A15 OsMo3 (space group #223) | first-order quasi-harmonic phonons in HSE06 (with r2SCAN's k-mesh correction) | mean atomic volume at 300 K from the HSE06 hybrid functional with lattice vibrations included 15.20 Å3/atom | fraction of the positive expansion contribution compensated by NTE modes (mode Grüneisen parameter γ_i < 0) at 300 K, calculated with HSE06 0.00 %; vs measured: volume 15.34 Å³/atom (diffraction)
CsSb2F7 (space group C2/c) | r2SCAN+rVV10 | shear modulus μ 12 GPa | modulus of elasticity 31 GPa